In the lab, ScAuGe (P63mc) at ambient pressure shows a volume of 18.34 Å³/atom (diffraction).
Task: estimate the GGA-PBE result for ScAuGe [P63mc] (at 2.5 GPa).
Answer: cell volume per atom 18.5 Å3/atom

Q: What does GGA-PBEsol give for ZrTi2C3 [P-3m1]?
A: The phonon-limited basal-plane resistivity at 300 K is 15.59 micro-ohm cm, the ρc (phonon-limited, 300 K) is 13.70 micro-ohm cm, the e-ph coupling constant is 0.199 and the electronic MFP λe (T = 300 K) is 19.66 nm.